LiNH2SO3 (Pca21): theory against experiment

### Volume
| source | value | notes |
|---|---|---|
| r2SCAN meta-GGA | 10.6 Å³/atom | calculated |
| measured | 10.58 Å³/atom | diffraction |